compound & symmetry & functional & result & measured \\
\hline
Li3Cu2SbO6 & C2/m & r2SCAN & ρ 5.22 g cm⁻³; signed distance to the hull of all other phases (positive above) 34 meV per atom; energy of cohesion 4.24 eV/atom & - \\
Cs$_{2}$Co$_{2}$O$_{5}$ & R-3m, no. 166 & r2SCAN+U & E$_{f}$ -1.20 eV/atom & - \\
thortveitite-type Mn$_{2}$P$_{2}$O$_{7}$ & - & r2SCAN+rVV10 & mean atomic volume 11.3 A^3/atom & volume 11.45 Å³/atom (diffraction) \\
CsRaF$_{3}$ & R3c, no. 161 & HSE06 & calculated band-gap energy 7.08 eV & - \\
UOs$_{2}$Be$_{2}$ & I4/mmm, no. 139 & r2SCAN & total magnetic moment per atom 0.38 μB per atom & - \\
ReON & R3m, no. 160 & PBE & mean atomic volume 13.1 A^3/atom & - \\
CaZnOS & P3m1, no. 156 & r2SCANh & E$_{f}$ -2.10 eV/atom & - \\
NaTi2Se2S & P-3m1 & r2SCAN & ρ 4.51 g cm⁻³; energy of cohesion 4.51 eV/atom; DOS at the Fermi level 0.22 per eV per atom & - \\